rVV10 run on PbZnTe2 (space group P3m1) finished: cell volume per atom = 35.7 Å³/atom
r²SCAN+rVV10 run on CrPt2Pd (space group P4/mmm) finished: cell volume per atom = 14.5 Å³/atom
LDA run on B2 NiAl, +1% uniaxial deformation along [110] finished: cell volume per atom = 11.5 Å³/atom; vs experimental value: unstrained NiAl (Pm-3m): volume 11.96 Å³/atom (diffraction)
PET-OMat-S (machine-learned potential) run on K2NiF4-type Ba2SnO4, ε_biax = +1.6% in the (001) plane finished: cell volume per atom = 17.5 Å³/atom; vs experimental value: unstrained Ba2SnO4 (I4/mmm): volume 16.17 Å³/atom (diffraction)
HSE run on Sr2RuGa (space group R3m), at 3 GPa finished: cell volume per atom = 29.9 Å³/atom
HSE run on HfZrCoNi (space group Amm2), ε_biax = -2% in the (001) plane finished: cell volume per atom = 15.6 Å³/atom
GGA-PBEsol run on CsLiSe (space group P4/nmm) finished: cell volume per atom = 28.0 Å³/atom
GGA-PBEsol run on Pt3CdO6 (space group Cmmm) finished: cell volume per atom = 11.6 Å³/atom